Benchmark for C8H7NO2 (P21)

Volume. Calculations give 9.515 Å³/atom with r2SCAN+D4, 9.5 Å³/atom with rVV10, 9.09 Å³/atom with r2SCAN+rVV10, 9.43 Å³/atom with r2SCAN+D3(BJ), 9.509 Å³/atom with PET-MAD-S 1.6+D3(BJ) (machine-learned potential) and 9.68 Å³/atom with HSE06+D3. Measurements give 9.86 Å³/atom (110 K, diffraction).